compound & symmetry & system & method & remark & result & experiment \\
\hline
CdPbAs$_{2}$ & P$\bar{4}$m2 & - & GGA-PBEsol & - & cell volume per atom 30 Å^3/atom & - \\
AgAuSn$_{2}$ & P4/mmm & on the lattice of AgInSn2 & HSE & - & softest optical mode frequency at q = 0 (negative if unstable) -27.51 cm^-1 & - \\
CdAlSbTe & R3m & - & r²SCAN & - & cell volume per atom 32 Å^3/atom & - \\
Rb2Mg2PSb & P4mm & - & PET-MAD-S 1.6 (machine-learned potential) & - & Hill shear modulus 18.11 GPa; isotropic Young's modulus in the Voigt–Reuss–Hill (VRH) scheme 43.77 GPa; C$_{11}$ 63.19 GPa; C$_{12}$ 6.53 GPa; C$_{13}$ 13.26 GPa; C$_{33}$ 37.04 GPa & - \\
Ti$_{3}$Rh & Fm$\bar{3}$m & - & r²SCAN & not the ground state; doubtful: the cells may be in different spin or electronic states, so their differences needn't come from the stated change & density 6.499 g/cc; mean distance to the closest neighbouring atom 2.735 Å; a 6.316 Å; average of the 8 shortest interatomic distances from the Rh site 2.735 Å & - \\
La$_{6}$BiPSe$_{4}$ & C2/m & - & r²SCAN & - & softest optical mode frequency at q = 0 (negative if unstable) 69.83 cm^-1 & - \\
Co4ZrTaSi4 & Cmmm & -1.6% biaxial strain in the (001) plane & GGA-PBEsol & - & softest optical mode frequency at q = 0 (negative if unstable) 101.0 cm^-1 & - \\
CaMgIn$_{2}$ & Fm$\bar{3}$m & - & GGA-PBEsol & - & formation energy from the elements -0.3 eV/atom & - \\
Cd2CoSn & P63/mmc & - & r²SCAN & - & calculated bandgap energy 0.0 eV & - \\
rock-salt GaN & Fm-3m & - & PBEsol+D3(BJ) & - & cell volume per atom 9 Å^3/atom & GaN (P63mc): volume 11.52 Å³/atom (diffraction) \\
Ag$_{3}$Cd & Pm$\bar{3}$m & - & WC & without LO-TO splitting & maximum zone-center phonon frequency (no LO-TO splitting) 171 cm^-1 & - \\
MgLu3O & Pm-3m & - & N12 & - & cell volume per atom 21 Å^3/atom & - \\
Sr$_{2}$MgCu & Cmmm & - & HSE & - & electronic DOS in a window of about ±0.4 eV centered on the Fermi energy 0.728 states/eV per atom; highest Gamma-point phonon wavenumber of the calculated cell 162.8 cm^-1 & - \\
InAl$_{3}$As$_{4}$ & P3m1 & - & r²SCAN & - & formation energy from the elements -0.5 eV/atom & - \\
ZrRhPdAl & I$\bar{4}$m2 & - & GGA-PBEsol & - & electronic DOS in a window of about ±0.2 eV centered on the Fermi energy 0.382 states/eV per atom; avg. Fermi velocity v$_{F}$ 2.627 10⁵ m/s; Hill shear modulus 44.89 GPa; isotropic Young's modulus in the Voigt–Reuss–Hill (VRH) scheme 124.3 GPa; C$_{11}$ 195.6 GPa; C$_{12}$ 169.9 GPa & - \\
CuNiH$_{3}$ & Pm$\bar{3}$m & - & MS1 & - & calculated bandgap energy 0.0 eV & - \\
Zn$_{2}$PbO$_{4}$ & Fd$\bar{3}$m & - & SevenNet-0 (machine-learned potential) & - & Hill shear modulus 30.50 GPa; isotropic Young's modulus in the Voigt–Reuss–Hill (VRH) scheme 85.01 GPa; C$_{11}$ 149.2 GPa; C$_{12}$ 125.2 GPa; C$_{44}$ 55.88 GPa; VRH Poisson's ratio 0.394 & - \\
SrLaPd$_{2}$As$_{2}$ & C2/m & - & AM05 & - & electronic DOS in a window of about ±0.4 eV centered on the Fermi energy 0.373 states/eV per atom & - \\
La2Ni3Ge & P-6m2 & +1% biaxial strain in the (0001) plane, other dimensions held & r²SCAN & - & mean distance to the closest neighbouring atom 2.642 Å; shortest La–X distance (X in the first shell) 3.126 Å; d$_{max}$ from La to its first coordination shell 3.193 Å & - \\
dilanthanum trisulfide & R$\bar{3}$c & - & rMS-RPBEl & - & cell volume per atom 30 Å^3/atom & La2S3 (Pnma): volume 25.78 Å³/atom (diffraction) \\
ScZrRh$_{2}$ & Fm$\bar{3}$m & - & PBEsol+DMFT & - & max. long-lived d moment (PM state) 0.066 μ_B; largest instantaneous d-electron local moment 1.209 μ_B; quasiparticle mass renormalisation 1.069 & - \\
KCd$_{2}$InTeSe$_{3}$ & Cm & - & MACE-MPA-0 (machine-learned potential) & - & Hill shear modulus 7.06 GPa; isotropic Young's modulus in the Voigt–Reuss–Hill (VRH) scheme 19.31 GPa; highest Gamma-point phonon wavenumber of the calculated cell 198.2 cm^-1; VRH Poisson's ratio 0.368; aggregate compressional wave velocity V$_{P}$ 2.728 km s⁻¹; polycrystalline transverse sound velocity 1.248 km s⁻¹ & - \\
Sc$_{2}$InAlN$_{4}$ & Pm & +2% uniaxial strain along [010] & MACE-MPA-0 (machine-learned potential) & - & energy relative to the unstrained structure 2.206 meV per atom; σ$_{uniaxial}$ (tensile > 0) 2.560 GPa & - \\
Zn$_{2}$SSe & P$\bar{4}$m2 & +1.6% biaxial strain in the (001) plane & GGA-PBEsol & - & static relative permittivity 10 & - \\
B11 TiAu & P4/nmm & +2.25% shear strain between [110] and [001] & HSE & - & softest optical mode frequency at q = 0 (negative if unstable) 105.0 cm^-1 & - \\
K$_{2}$PdSe$_{2}$ & Immm & - & r²SCAN+D3(BJ) & - & cell volume per atom 26 Å^3/atom & - \\
CaAgBiO4 & I-4 & - & GGA-PBEsol & - & density 5.034 g/cc; mean distance to the closest neighbouring atom 2.087 Å; a 5.227 Å; average of the 4 shortest interatomic distances from the Bi site 2.018 Å & - \\
Ta$_{3}$Sb$_{2}$ & R$\bar{3}$m & on the lattice of Sc3Sb2 & r²SCAN & - & mean distance to the closest neighbouring atom 2.894 Å; average of the 11 shortest interatomic distances from the Ta site 3.135 Å & - \\
Li$_{2}$InGaSe$_{4}$ & I$\bar{4}$ & - & SOGGA11 & - & calculated bandgap energy 2.8 eV & - \\
Sn2GeS2Se4 & P3m1 & - & r²SCAN+D3(BJ) & doubtful: the gap is so narrow that the bands may be inverted & hole effective mass m$_{h}$* harmonically averaged over directions 0.582 m0 & - \\
tetragonal Zn₄CuGaAs & P4/mmm & - & GGA-PBEsol & - & formation energy from the elements 0.0 eV/atom & - \\
BaRh$_{2}$GaAs & I4mm & +0.5% biaxial strain in the (100) plane & optB88-vdW & - & cell volume per atom 22 Å^3/atom & - \\